Calculated properties

Sn5C4Ge (space group R3m) by DFT-LDA => V/N 17 A^3/atom
NbTaTe<sub>5</sub> (space group Pm, #6) by GGA-PBE => V/N 36 A^3/atom
T′-neodymium cuprate by GGA-PBE => V/N 13 A^3/atom; vs measured: volume 13.45 Å³/atom (20 K, diffraction)
ZrBaO<sub>2</sub> (space group R3m, #160) by rev-vdW-DF2 => V/N 21 A^3/atom
B2 YZn (space group Pm-3m), -1% biaxial strain in the (111) plane by GGA-PBE => V/N 23 A^3/atom; vs measured: unstrained YZn (Pm-3m): volume 22.56 Å³/atom (diffraction)
InN (space group F-43m) by DFT-LDA => V/N 15 A^3/atom; vs measured: InN (P63mc): volume 15.39 Å³/atom (diffraction)
Nb<sub>2</sub>TaSbO<sub>10</sub> (space group Pm, #6) by r²SCAN => V/N 14 A^3/atom
NiCo<sub>5</sub>Ti<sub>4</sub> (space group P4/mmm, #123) by r²SCAN (remark: doubtful) => V/N 13 A^3/atom
SnPbSeTe (space group R3m, #160) by SevenNet-l3i5 (machine-learned potential) => V/N 31 A^3/atom
AuC<sub>6</sub> (space group P6/mmm, #191), at a pressure of 3 GPa by GFN1-xTB (tight binding) (remark: doubtful: it relaxed to a cell whose proportions differ from the given one's by over 8%) => V/N 12 A^3/atom
westerveldite (FeAs) by PET-OMat-S (machine-learned potential) => V/N 13 A^3/atom; vs measured: volume 13.82 Å³/atom (diffraction)
Ga2BAs3 (space group P3m1), +1% biaxial strain in the (0001) plane by MACE-MPA-0 (machine-learned potential) => V/N 21 A^3/atom